{"formula": "SrLa3Mg4", "sg": "No. 123", "xc": "mBEEF", "volume [Å^3/atom]": 32.1}
{"formula": "CoCu4Sn7", "sg": "No. 35", "xc": "MACE-MPA-0 (machine-learned potential)", "volume [Å^3/atom]": 20.2}
{"formula": "Au2Sn3Pb", "sg": "No. 224", "xc": "DFT (r2SCAN)", "volume [Å^3/atom]": 26.0}
{"formula": "cubic hafnium(IV) nitride", "sg": "No. 220", "xc": "PET-OMat-S (machine-learned potential)", "volume [Å^3/atom]": 10.8, "experiment": "volume 10.75 Å³/atom (diffraction)"}
{"formula": "titanium monoselenide", "sg": "No. 62", "case": "uniaxially strained by -0.8% along [001]", "xc": "DFT (r2SCAN)", "volume [Å^3/atom]": 17.5, "experiment": "unstrained TiSe (Pnma): volume 17.56 Å³/atom (diffraction)"}
{"formula": "HfSn4S8Se2", "sg": "No. 12", "xc": "PET-OMat-S+D3(BJ) (machine-learned potential)", "volume [Å^3/atom]": 23.2}
{"formula": "Rb3SbTe4", "sg": "No. 217", "xc": "DFT (r2SCAN)", "volume [Å^3/atom]": 43.5}
{"formula": "Pt2B", "sg": "No. 123", "xc": "MS-B86bl", "volume [Å^3/atom]": 12.8}
{"formula": "UCoGa5", "sg": "No. 123", "case": "biaxially strained by +0.5% in the (001) plane", "xc": "DFT (r2SCAN)", "volume [Å^3/atom]": 16.8, "experiment": "unstrained UCoGa5 (P4/mmm): volume 17.21 Å³/atom (diffraction)"}
{"formula": "L10 CoPt", "case": "uniaxially strained by +0.5% along [001]", "xc": "PET-OMat-S (machine-learned potential)", "volume [Å^3/atom]": 13.5, "experiment": "unstrained CoPt (P4/mmm): volume 13.34 Å³/atom (diffraction)"}
{"formula": "MgGe2O5", "sg": "Cmcm", "xc": "DFT (r2SCAN)", "volume [Å^3/atom]": 10.6}
{"formula": "Mo2Re2S3Te5", "sg": "P3m1", "xc": "rVV10", "volume [Å^3/atom]": 23.2}
{"formula": "Sn2Sb2O7", "sg": "No. 12", "xc": "DFT (r2SCAN)", "volume [Å^3/atom]": 13.6}
{"formula": "BaCoSn3", "sg": "No. 107", "xc": "DFT (r2SCAN)", "volume [Å^3/atom]": 25.3}
{"formula": "Zr3Pd", "sg": "No. 223", "xc": "SevenNet-0 (machine-learned potential)", "volume [Å^3/atom]": 20.5}
{"formula": "Mn2Hg2S3Te", "sg": "No. 47", "xc": "DFT (r2SCAN)", "remark": "not the ground state", "volume [Å^3/atom]": 21.7}